Computed values

We ran HSE06+D3 on GeSi₈C₉ (space group No. 156) and found that its formation energy per atom is -0.27 eV/atom. We ran r2SCAN+rVV10 on K₁₀Cd₅OTe₉ (space group No. 12) and found that its formation energy per atom is -1.03 eV/atom. We ran r2SCAN+D4 on LaTa2W2O11Cl2 (space group I4/mmm) and found that its V/N is 15.7 Å³ per atom. When CaGd2ThS6 (space group Pmn21) is calculated with r²SCAN, the modulus of rigidity is 39 GPa and the E-modulus is 101 GPa. We ran r²SCAN on the (101̄0) facet of Lu₆Pt₇Cu (space group No. 148) and found that its electron work function is 3.45 eV. We ran r2SCAN+rVV10 on Ca₃C₁₆Br₂ (space group No. 166) and found that its V/N is 13.1 Å³ per atom. When CsCu₂PaSe₄ (space group No. 12) is calculated with an optimally tuned hybrid (PBE-based, with a spin-orbit correction), the computed direct–fundamental bandgap difference (optimally tuned hybrid functional) is 0.34 eV. We ran r²SCAN on the (100) facet of Zr₂NbGe₂ (space group No. 127) and found that its electron work function is 3.90 eV. When the (021) facet of Pt₂RhSi (space group No. 63) is calculated with r²SCAN, the electron work function is 4.87 eV. We ran r²SCAN on the (110) surface of Ac2Ni2Ga (space group Immm) (no spin) and found that its electron work function is 2.27 eV. We ran PBEsol on the (010) surface of LaCeNiCu2 (space group Cmcm) and found that its surface energy γ is 0.97 J/m2. We ran r2SCAN, against HSE06's band edges on zinc replacing gallium (ZnGa) in InGaS₃ (space group No. 169) and found that its donor CTL below the CB minimum is 2.24 eV, its depth ΔE of the deepest defect level from the closer of Ec and Ev is 0.92 eV and its dopant acceptor ionization energy EA − EV is 0.92 eV. When GdSb₁₇As₆TeS₃₅ (space group No. 1) is calculated with HSE06, the computed band gap is 1.93 eV. We ran the study of doping limits (r2SCAN+rVV10, against HSE06's band edges) on Li₂MgGeSe₄ (space group No. 31) and found that its p-type Fermi level limit above Ev is 0.78 eV, its depth of the n-type pinning level below the bottom of the conduction band is 1.21 eV and its doping limit (lesser of n-type and p-type) is 0.78 eV. We ran r²SCAN on the (01-18) surface of HfTi3C3N (space group R3m) (remark: on the second side of (01−18), with the saddle 0.23 eV below the gas) and found that its dissociative adsorption barrier of gas-phase NH₃ (r2SCAN) is 0.00 eV. We ran r²SCAN on Sc₄InN₅ (space group No. 87) and found that its electronic dielectric permittivity εel (r2SCAN meta-GGA) is 8.70. When Mn₃Rh₄Pd₂In₂Sn (space group No. 59) is calculated with r²SCAN, the magnetization M is 1.16 μ_B/atom. We ran SCAN on Sr₇Bi₈O₂₄ (space group No. 1) and found that its magnetization M is 0.00 μ_B/atom. We ran PBEsol on LaRhPdP (space group Cmcm) and found that its V/N is 18.3 Å³ per atom. When CdZn3 (space group P63/mmc) is calculated with r2SCAN+rVV10, the computed band gap is 0.00 eV. When Pd8Zr27N24 (space group R32) is calculated with r²SCAN, the computed band gap is 0.00 eV. We ran r2SCAN+rVV10 on ZnGa₂TeSe₃ (space group No. 1) and found that its theoretical density is 5.33 g/cm³, its energy above the lowest-energy combination of other phases is 13 meV atom⁻¹ and its cohesion energy is 3.29 eV/atom. When GeSiO₄ (space group No. 5) is calculated with r²SCAN, the theoretical density is 3.50 g/cm³, the energy above the lowest-energy combination of other phases is 41 meV atom⁻¹ and the cohesion energy is 5.70 eV/atom. When epsilon-ZrH2 (space group I4/mmm) is calculated with r²SCAN, the V/N is 9.2 Å³ per atom. Experimentally, it has a volume of 9.13 Å³/atom (diffraction).